Calculated properties

RuVBa2O6 (space group P4/mmm), applied [100]–[001] shear of +3.6% / r²SCAN / density of states within about 0.2 eV of the Fermi level 0.242 states/eV per atom / largest spin moment on one atom 1.069 μB
wurtzite Si0.5Ge0.5 / HSE / calculated smallest direct gap 1.142 eV
HfSeS (space group P-3m1) / PET-MAD-S 1.6+D3(BJ) (machine-learned potential) (remark: without LO-TO splitting) / top optical phonon 319 cm⁻¹
GaCu2ScO4 (space group C2/m), at the lattice parameters of ScCu2InO4 / GGA-PBEsol (remark: doubtful) / mean electronic relative permittivity 6.023 / long-wavelength refractive index (mean over directions) 2.454
α-Si3N4 (space group P31c), -3% biaxial strain in the (0001) plane / mBJ / calculated band gap 6.52 eV [measured: unstrained Si3N4 (P31c): optical gap 5.6 eV (powder, diffuse reflectance edge)]
SiGe3 (space group Cmcm) / HSE / calculated smallest direct gap 0.763 eV
ordered Sn0.5Si0.5O2 (space group I41md), +1% strain applied along the [001] axis / mBJ / calculated smallest direct gap 3.697 eV
SnGe2Si3N8 (space group Pm), (001)-plane biaxial strain: +1.2% / PET-OMAD-S (machine-learned potential) / volume 12.1 Å³ per atom
VHfSe4, 2D sheet / HSE / net moment 0.20 μB per atom
ordered Ge0.25Si0.75 (space group Pmn21), (010)-plane biaxial strain: +3% / Tersoff (force field) / energy relative to the unstrained cell 21.33 meV/atom / mean in-plane stress, positive in tension 5.284 GPa
Na2Se (space group P63/mmc), on the lattice of Na2S / HSE / calculated smallest direct gap 2.440 eV
Al8PAs7 (space group Pm) / PET-OMAD-S (machine-learned potential) / energy of formation -0.45 eV per atom